First-principles data

r²SCAN predicts that AlBP₂ [R3m] (under +3.6% shear between [11̄00] and [0001]) has a mean nearest-neighbour (NN) spacing of 2.080 Å, a minimum distance from B to its nearest neighbors of 1.972 Å and a longest B bond length in the first coordination shell of 2.143 Å.
PET-OMat-S (machine-learned potential) predicts that monoclinic zinc molybdate (-3% (100) biaxial strain) has a lowest optical-branch frequency at the BZ center (negative for an imaginary mode) of 103.5 cm-1.
LC-ωPBE+SOC gives Pb₄MgTe₂S₂Se [C2/m] an average volume per atom of 28.3 Å^3/atom.
LAK gives NbCaBa₂O₆ [C2/m] (-3% strain applied along the [100] axis) a density of states N(E) averaged over approximately E_F ± 0.2 eV of 0.924 states/eV per atom.
PBEsol gives PdMgTe [F4̄3m] a density of states N(E) averaged over approximately E_F ± 0.2 eV of 0.090 states/eV per atom, a Hill shear modulus of 25.79 GPa, a Hill-averaged Young's modulus of 70.28 GPa, a C11 of 110.4 GPa, a C12 of 72.50 GPa and a C44 of 31.70 GPa.
PET-OMat-S (machine-learned potential) predicts that CuHf2Bi3 [P-4m2] has a C44 of 35.39 GPa, a Poisson's ratio (Voigt–Reuss–Hill average) of 0.302, a longitudinal sound speed in the polycrystalline material of 3.259 km/s, a S-wave velocity of the polycrystalline material of 1.735 km/s and a Debye temperature (elastic) of 200.5 K.
MEAM (force field) predicts that L12 TiPd3 [Pm-3m] (+3% uniaxial strain along [111], other dimensions held) has a lowest optical-branch frequency at the BZ center (negative for an imaginary mode) of 118.1 cm-1.
r²SCAN gives Ti3RuCd2 [P4/mmm] a magnetic moment of 0.03 μ_B/atom.
r²SCAN predicts that Al₂ScN₃ [I4̄m2] (-2.25% strain applied along the [100] axis) (remark: without LO-TO splitting) has a highest optical phonon frequency at Γ of 782 cm-1.
PBEsol predicts that Ba₂Zn₂SiIn [P6̄m2] has a density of states N(E) averaged over approximately E_F ± 0.2 eV of 0.564 states/eV per atom, a Hill shear modulus of 19.73 GPa, a Hill-averaged Young's modulus of 50.88 GPa, a C11 of 72.06 GPa, a C12 of 39.22 GPa and a C13 of 21.23 GPa.
B1WC gives SnSi₃ [Pmmn] a calculated band-gap energy of 0.94 eV.
PBEsol gives MoW₂Ta₂ [C2/m] (remark: without LO-TO splitting) a highest optical phonon frequency at Γ of 231 cm-1.
HSE06+D3(BJ) gives Ga₂AlInTeSe₃ [Cm] (+1.6% (100) biaxial strain) a calculated direct gap E_g,dir of 1.122 eV, a strain energy E_s of 4.192 meV/atom and an average in-plane stress (tensile positive) of 1.567 GPa.
MS-PBEl gives RhZr₂Y [P4mm] an average volume per atom of 22.4 Å^3/atom.
PBEsol predicts that CdScNaF₆ [P3] has a lowest optical-branch frequency at the BZ center (negative for an imaginary mode) of 37.95 cm-1.
PBEsol predicts that Co₂LaMgP₂ [P3̄m1] has a C33 of 221.3 GPa, a C44 of 82.88 GPa, a Poisson's ratio (Voigt–Reuss–Hill average) of 0.254, a longitudinal sound speed in the polycrystalline material of 6.092 km/s, a S-wave velocity of the polycrystalline material of 3.498 km/s and a Debye temperature (elastic) of 466.2 K.
rev-vdW-DF2 gives InAl₇Cu₂Ag₂ [Fmm2] (remark: doubtful: it includes the strain energy of another functional's geometry) a mixing energy relative to AgCuIn₄ and AgCuAl₄ in the P4/mmm structure of 26.24 meV/atom.
HSEsol+SOC gives Pb2MgSSe2 [Imm2] a calculated direct gap E_g,dir of 1.152 eV.
PET-OMAD-S (machine-learned potential) predicts that Al₂GaPSb₂ [P3m1] has a lowest optical-branch frequency at the BZ center (negative for an imaginary mode) of 43.22 cm-1.
HSEsol gives PtIr2Cu [P4/mmm] a Hill shear modulus of 125.7 GPa, a Hill-averaged Young's modulus of 330.7 GPa, a C11 of 478.2 GPa, a C12 of 206.2 GPa, a C13 of 252.9 GPa and a C33 of 334.7 GPa.
LDA predicts that SnFeRuZr [F4̄3m] has a compression modulus of 214 GPa.
PBEsol predicts that chalcopyrite copper indium sulfide has an average volume per atom of 20.8 Å^3/atom. As measured, it has a volume of 21.04 Å³/atom (diffraction).
PET-OMAD-S (machine-learned potential) gives Ga₂ZnSiAs₄ [I4̄2m] (-1% (100) biaxial strain) a strain energy E_s of 1.477 meV/atom and an average in-plane stress (tensile positive) of -1.090 GPa.
r²SCAN gives Cd₄SSe₂Te [P4̄m2] (P = 6 GPa) (remark: without LO-TO splitting) a highest optical phonon frequency at Γ of 297 cm-1.